Simulation summary

FeB-type MnB (space group Pnma), -1.5% uniaxial strain along [010] by r²SCAN -> mean density of states in a window of roughly ±0.2 eV centred on EF 0.226 states/eV per atom, spin polarization near EF 2.16 %, maximum spin magnetic moment on a single atom 2.185 μ_B
Nb2TiSiC4 (space group P3m1) by MACE-MPA-0 (machine-learned potential) -> shear modulus (VRH average) 45.50 GPa, VRH Young's modulus 124.3 GPa, elastic constant C11 234.0 GPa, elastic constant C12 132.7 GPa, elastic constant C13 123.8 GPa, elastic constant C33 179.0 GPa
Y4HfRh5 (space group P4/mmm) by PET-OMat-S (machine-learned potential) -> elastic constant C44 39.04 GPa, Poisson's ratio (Voigt–Reuss–Hill average) 0.353, polycrystalline longitudinal elastic wave velocity vl 4.359 km s⁻¹, transverse elastic wave velocity in the polycrystal 2.080 km s⁻¹, Debye temperature from elastic constants 258.1 K
CsRb3Gd4Te8 (space group R-3m) by HSE12 -> magnetization M 1.75 μB per atom
ZrIr2Co (space group P4/mmm) by HISS+SOC -> Debye temperature from elastic constants 400.5 K
CaAs (space group P6_3/mmc), started as wurtzite by MS-PBEl -> V/N 34.6 Å³ per atom [measured: CaAs (P-62m): volume 26.39 Å³/atom (diffraction)]
La6GeAs2 (space group Amm2) by LDA (remark: doubtful: it includes the strain energy of another functional's geometry) -> formation energy per atom -0.87 eV/atom
Sr2ZrRuO6 (space group I4/m) by r²SCAN -> formation energy per atom -2.82 eV/atom
EuAg (space group Pnma) by HSE12s -> mean density of states in a window of roughly ±0.4 eV centred on EF 0.530 states/eV per atom, spin polarization near EF 15.25 %, maximum spin magnetic moment on a single atom 7.079 μ_B
Mg4Ta2Pd3Pt3 (space group P4/mmm) by HSE12s -> calculated band gap Eg 0.00 eV
PbHgSnS3 (space group P3m1) by MS0 -> formation energy per atom -0.25 eV/atom
Cd4SSe2Te (space group P4/mmm), at 3 GPa by PBEsol -> calculated band gap Eg 0.00 eV
AuVS2 (space group R-3m) by PET-MAD-S 1.6 (machine-learned potential) (remark: without LO-TO splitting) -> highest optical phonon frequency at Γ 459 cm-1
MgZn4SSe4 (space group R3m), +1.5% biaxial strain in the (10-10) plane by r²SCAN -> harmonic average of the effective mass of holes over crystal directions 0.387 m_0, E(ε) − E(0) 3.366 meV/atom, direction-averaged in-plane stress σip (positive for tension) 1.655 GPa
Bi3AsS2Te4 (space group R3m) by HSE06+D3(BJ) -> calculated band gap Eg 0.61 eV
Li2InBS4 (space group I-4) by PBEsol -> unit cell dimension a 5.525 Å, c-axis length 9.741 Å, density 2.991 g/cm³, mean nearest-neighbour (NN) spacing 2.127 Å
Na2AlGaTe4 (space group Pc) by PET-OMat-S (machine-learned potential) -> V/N 35.1 Å³ per atom
MgGeSi2N4 (space group I-4) by r²SCAN+rVV10 -> mean density of states in a window of roughly ±0.2 eV centred on EF 0.055 states/eV per atom
Ga5P2AsSb2 (space group I-4m2) by PBEsol (remark: without LO-TO splitting) -> highest optical phonon frequency at Γ 340 cm-1
orthorhombic benzene (C6H6), +0.75% biaxial strain in the (010) plane by HSE06+D3(BJ) -> effective mass of electrons 1.67 m_0
K2CaSnSe4 (space group P2/m) by r²SCAN -> calculated lowest direct bandgap 0.274 eV
GeSiC (space group I4_1md) by LDA -> formation energy per atom 0.42 eV/atom
CsRbO2 (space group C2/c) by r²SCAN -> average nearest-neighbor distance at the 4-coordinate Rb site 2.825 Å
α-NiMoO4 by HSE06 -> magnetization M 0.33 μB per atom
Nd2FeCoO6 (space group P4/mmm) by PET-OMat-S (machine-learned potential) (remark: without LO-TO splitting) -> highest optical phonon frequency at Γ 681 cm-1
BaSrTl4Te4 (space group P2/m) by r²SCAN -> effective mass of electrons 0.42 m_0
La2Rh3Hg (space group R-3m) by HSE06 -> V/N 20.1 Å³ per atom
Ga7Bi2 (space group P-31m) by r²SCAN -> calculated band gap Eg 0.00 eV
Tl2PdSe2 (space group Immm) by TASK -> calculated band gap Eg 0.24 eV
Xe (space group Im-3m) by LDA -> median photon energy hν for optical transitions 9.535 eV
Ru3Co3Ni2 (space group Immm) by PBEsol (remark: without LO-TO splitting) -> highest optical phonon frequency at Γ 251 cm-1
V7AlN2 (space group Fm-3m) by PBEsol -> formation energy per atom -0.64 eV/atom